Simulation summary

When SrAlGa3 (I-4m2, #119) is calculated with PET-OMat-S (machine-learned potential), the bulk modulus is 50 GPa.
We ran MACE-MPA-0 (machine-learned potential) on Al3P2As (Cm, #8) and found that its bulk modulus is 93 GPa.
We ran PET-OMat-S (machine-learned potential) on Al3GaSb2As2 (Fmm2, #42) and found that its bulk modulus is 55 GPa.
When Ti4MoN5 (C2/m, #12) is calculated with PBEsol, the bulk modulus is 310 GPa.
When Ag5In3 (P-3m1, #164) is calculated with PET-OMat-S (machine-learned potential), the bulk modulus is 57 GPa.
When rock-salt indium monoselenide (Fm-3m, #225) is calculated with PET-MAD-S 1.6 (machine-learned potential), the bulk modulus is 52 GPa. In the lab, it shows a bulk modulus of 51.2 GPa (rock-salt, high-pressure phase, extrapolated to zero pressure, powder XRD).
We ran MACE-MPA-0 (machine-learned potential) on CsZnBAs2O8 (P-1, #2) and found that its bulk modulus is 24 GPa.
When ZnCd3Se4O12 (P-1, #2) is calculated with SevenNet-0 (machine-learned potential), the bulk modulus is 69 GPa.
We ran Stillinger-Weber (force field) on zinc telluride (F-43m, #216) and found that its bulk modulus is 51 GPa. In experiments on ZnTe (F-43m), the bulk modulus is 51 GPa (cubic ZnS type, mean cation polyhedral modulus, equals crystal's by symmetry).
When MnVSi2 (P21, #4) is calculated with PET-OMat-S (machine-learned potential), the bulk modulus is 167 GPa.
When SnGe4STe4 (R3m, #160) is calculated with PET-OMat-S (machine-learned potential), the bulk modulus is 30 GPa.
We ran MACE-MPA-0 (machine-learned potential) on Pb4SSe2Te (C2/m) and found that its bulk modulus is 42 GPa.
When Ge3As4 (P-43m) is calculated with RPBE, the bulk modulus is 43 GPa.
We ran PET-MAD-S 1.6+D3(BJ) (machine-learned potential) on In5As4Sb (I-4m2, #119) and found that its bulk modulus is 55 GPa.
We ran r2SCAN on Y4BiSb3 (Pm-3m) and found that its bulk modulus is 62 GPa.
When sphalerite-type cadmium telluride is calculated with r2SCAN, the bulk modulus is 40 GPa. Experimentally, it has a bulk modulus of 42 GPa (zincblende, powder, high-pressure XRD).
We ran PET-OMat-S (machine-learned potential) on AlSc2N3 (C2/m, #12) and found that its bulk modulus is 206 GPa.
When Bi2Sb4Se6Te3 (C2/m, #12) is calculated with PET-OMat-S+D3(BJ) (machine-learned potential), the bulk modulus is 35 GPa.
We ran r2SCAN+rVV10 on LuSc3Au4Sn4 (P-43m) and found that its bulk modulus is 103 GPa.
We ran PET-OMAD-S (machine-learned potential) on TiWO5 (Pmn21, #31) and found that its bulk modulus is 148 GPa.
When BiSbTe3 (P2/m, #10) is calculated with PET-OMat-S+D3(BJ) (machine-learned potential), the bulk modulus is 36 GPa.
When RuNbO4 (Cmmm) is calculated with PBEsol, the bulk modulus is 258 GPa.
We ran PBEsol on CdHgZnTe3 (P3m1) and found that its bulk modulus is 44 GPa.
We ran PET-OMat-S+D3(BJ) (machine-learned potential) on Zn3CdCl8 (R-3m, #166) and found that its bulk modulus is 24 GPa.
We ran PET-OMat-S (machine-learned potential) on V2TaNbO8 (Imm2) and found that its bulk modulus is 201 GPa.
When Mg6As2PBr3 (R32, #155) is calculated with PET-OMAD-S (machine-learned potential), the bulk modulus is 44 GPa.
When In2Ga2Se3Te (P3m1) is calculated with PBE+D3(BJ), the bulk modulus is 27 GPa.
We ran PET-MAD-S 1.6 (machine-learned potential) on HgZnSeTe (R3m, #160) and found that its bulk modulus is 47 GPa.
We ran PBE on rubidium cadmium fluoride (Pm-3m, #221) and found that its bulk modulus is 55 GPa. In experiments on RbCdF3 (Pm-3m), the bulk modulus is 61.4 GPa (cubic perovskite, 298 K, adiabatic, from single-crystal elastic constants, ultrasonic pulse).
We ran PET-OMat-S (machine-learned potential) on CsRbNi2Cl6 (P-6m2, #187) and found that its bulk modulus is 16 GPa.
We ran PBE on Al7Ga (Fm-3m, #225) and found that its bulk modulus is 73 GPa.
When Zn5S4Te (I-4m2, #119) is calculated with Stillinger-Weber (force field), the bulk modulus is 88 GPa.